First-principles data

## InGaN2 (R-3m, #166), at 4 GPa
DFT-PBEsol results
volume: 10.8 Å³ per atom

## ScAlO3 (P63/mmc, #194)
DFT-r2SCAN results
volume: 10.3 Å³ per atom
expt.: ScAlO3 (Pnma): volume = 9.30 Å³/atom (293 K, diffraction)

## Zr2Se3Te (Cm, #8)
PBE+D3(BJ) results
volume: 25.5 Å³ per atom

## rock salt CaS, at 0.5 GPa
PET-MAD-S 1.6 (machine-learned potential) results
volume: 23.0 Å³ per atom
expt.: CaS (Fm-3m) at ambient pressure: volume = 23.03 Å³/atom (diffraction)

## HfZrPt3Ni3 (P63/mmc, #194)
DFT-PBE results
volume: 14.9 Å³ per atom

## Cu4PtNi2Al (R-3m, #166), at 3 GPa
MACE-MPA-0 (machine-learned potential) results
volume: 12.2 Å³ per atom

## Sn2SSe3 (P-3m1, #164), -1% uniaxial strain parallel to [1-100]
MACE-MPA-0+D3(BJ) (machine-learned potential) results
volume: 24.8 Å³ per atom

## K2Ni12As7 (P-6, #174)
DFT-PBE results
volume: 14.4 Å³ per atom
expt.: volume = 13.72 Å³/atom (diffraction)

## V3Mn3Sn2 (Pm, #6), at 7.5 GPa
MACE-MPA-0 (machine-learned potential) results
volume: 13.9 Å³ per atom

## Bi2Al4O9 (Pbam), +1% biaxial strain in the (001) plane
PET-MAD-S 1.6 (machine-learned potential) results
volume: 12.1 Å³ per atom
expt.: unstrained Bi2Al4O9 (Pbam): volume = 11.91 Å³/atom (300 K, diffraction)

## MoTe2 (Pa-3), at 1.5 GPa
rev-vdW-DF2 results
volume: 24.9 Å³ per atom
expt.: MoTe2 (P63/mmc) at ambient pressure: volume = 24.96 Å³/atom (diffraction)

## PtSeS (P3m1)
rev-vdW-DF2 results
volume: 19.4 Å³ per atom